AuCuF6 (R-3), +4.5% shear strain between [0001] and [11-20] | HISS | calculated band gap E_g: 0.25 eV
trigonal InGaSSe (P3m1), biaxial ε_∥ = -0.75%, (0001) plane | CAM-B3LYP | calculated band gap E_g: 4.04 eV
tetragonal HfNb2Mo3 intermetallic (P4/mmm) | rev-vdW-DF2 | calculated band gap E_g: 0.00 eV
AlBN2 (Pmn21) | HSE06 | calculated band gap E_g: 5.62 eV
rhombohedral GaAlN2 (gallium aluminum nitride) (R3m), +1% strain along the [11-20] axis, no transverse cell relaxation | PBEsol | calculated band gap E_g: 2.58 eV
cubic In4As3Bi (P-43m) | PBEsol | calculated band gap E_g: 0.00 eV
trigonal K3RbTl4S4 (potassium rubidium thallium sulfide) (P3m1) | HSE06 | calculated band gap E_g: 2.22 eV
CaGe2O5 (P-1), -2% biaxial strain in the (100) plane | HSE06 | calculated band gap E_g: 4.94 eV
orthorhombic CdZnSeTe (Pmm2) | revPBE0 | calculated band gap E_g: 2.17 eV
tetragonal SiC (P42/mnm), uniaxially strained by -2% along [100] | PBEsol | calculated band gap E_g: 1.91 eV [observed: unstrained SiC (4H, P63mc): band gap 3.28 eV]
tetragonal NbVAu2 intermetallic (P4/mmm), biaxially strained by +1.5% in the (110) plane, cell otherwise fixed | HSE03 | calculated band gap E_g: 0.00 eV
Ba4Ag2AsP (P2/m) | SCAN | calculated band gap E_g: 0.86 eV
cubic Cu3PtCd8 intermetallic (Pm-3m) | r2SCAN-L | calculated band gap E_g: 0.00 eV
AlIn2N3 (Imm2) | GW (G0W0 from r2SCAN) | calculated band gap E_g: 1.50 eV
3R-MoSSe (R3m), at 4 gigapascals | PBEsol+DMFT | calculated band gap E_g: 0.60 eV [observed: MoSSe (P3m1): band gap 1.96 eV (film, 1 layer, 13 K, scanning tunnelling spectroscopy)]
monoclinic SnPbCdO2Cl2 (Cm) | DD-RSH-CAM | calculated band gap E_g: 3.52 eV
Mg3WP3 (Cmcm) | HSE06 | calculated band gap E_g: 0.00 eV
SiSn (Pnnm) | HSE06 | calculated band gap E_g: 0.72 eV
Ag5Pd (P-62m), on the lattice of Ag5In | PBEsol | calculated band gap E_g: 0.00 eV
InGa2AlP4 (P-4m2), +1% biaxial strain in the (001) plane, other dimensions held | TM | calculated band gap E_g: 1.44 eV
tetragonal SrRuSi3 (strontium ruthenium silicide) (I4mm) | OFR2 | calculated band gap E_g: 0.00 eV
tetragonal YSc2GaC (yttrium scandium gallium carbide) (P4/mmm) | HSE06 | calculated band gap E_g: 0.00 eV
rhombohedral Mo4C3 (molybdenum carbide) (R3m) | HSE12 | calculated band gap E_g: 0.00 eV
D022-Mn3Ga, uniaxially strained by +2% along [001] | PBEsol+DMFT | calculated band gap E_g: 0.00 eV [observed: unstrained Mn3Ga (tetragonal DO22, I4/mmm): band gap 0 eV (a metal, no gap)]
hexagonal AlB2N3 (P63mc), at 12 gigapascals | WC | calculated band gap E_g: 3.70 eV
rhombohedral Mg2CdZn2Se5 (magnesium cadmium zinc selenide) (R3m) | PBEsol+D3(BJ) | calculated band gap E_g: 1.28 eV
B1 BaTe | r²SCAN | calculated band gap E_g: 2.00 eV
trigonal ZrSn2SSe5 (P3m1), constrained to the TiSn2SSe5 lattice | mBEEF | calculated band gap E_g: 0.58 eV
trigonal ZrSiC2 (P3m1) | DSH | calculated band gap E_g: 1.44 eV
orthorhombic OsBiSb (osmium bismuth antimonide) (Pmn21) | HSE06 | calculated band gap E_g: 0.64 eV
rhombohedral WVTe4 (tungsten vanadium telluride) (R3m) | HSE06 | calculated band gap E_g: 0.39 eV
cubic TiNi2Pb intermetallic (Fm-3m) | optB88-vdW | calculated band gap E_g: 0.00 eV